| crystal | symmetry | system | lab value | functional | remark | result |
|---|---|---|---|---|---|---|
| BeAl2SiN4 | Pmn21 | - | - | HSE06 | - | calculated Eg^dir 6.52 eV; crystal density 3.27 g/cm^3; E_hull (compound itself excluded from the hull) 26 meV atom⁻¹ |
| Zn2TeS | Cm | - | - | derived from r2SCAN and from the RPA on the volume (on r2SCAN's orbitals) | - | RPA contraction -0.1 % |
| VMn2NiAs2 | Pmc21 | - | - | PBEsol+DMFT at 600 K with a fixed double counting | - | magnetic-ion contribution to the states at the poorer edge of the DMFT gap (0 if there is no gap or a wide band sets it) 0.00 % |
| SrLa3MgGaO8 | Amm2 | - | - | HSE06 | - | formation enthalpy -3.04 eV per atom |
| chalcopyrite magnesium germanium diphosphide | - | (116) facet | - | r2SCAN | may be polar | surface energy γ 0.89 J m-2 |
| Li2BiS3 | P-1 | (01-1) facet | - | r2SCAN | - | surface energy γ 0.23 J m-2 |
| Ca2TiSnSi2O10 | P-1 | - | - | r2SCAN+rVV10 | - | crystal density 4.09 g/cm^3; E_hull (compound itself excluded from the hull) 1 meV atom⁻¹; atomisation energy per atom 6.28 eV per atom |
| β′-Ni2TiAl | - | - | - | r2SCAN | - | mean atomic volume 12.5 Å³ per atom |
| ErCo2B2 | I4/mmm | - | - | r2SCAN | - | crystal density 8.95 g/cm^3; E_hull (compound itself excluded from the hull) -37 meV atom⁻¹; total DOS at the Fermi energy 0.30 per eV per atom |
| (ClOF2)(AsF6) | Pna21 | - | volume 14.09 Å³/atom (100 K, diffraction) | r2SCAN+rVV10 | - | mean atomic volume 13.2 Å³ per atom |
| Fe5Co4Ge | C2/m | (31-2) facet | - | r2SCAN | - | work function Φ 4.80 eV |
| BaRhSn | P21/c | - | - | r2SCAN | - | mean atomic volume 29.3 Å³ per atom |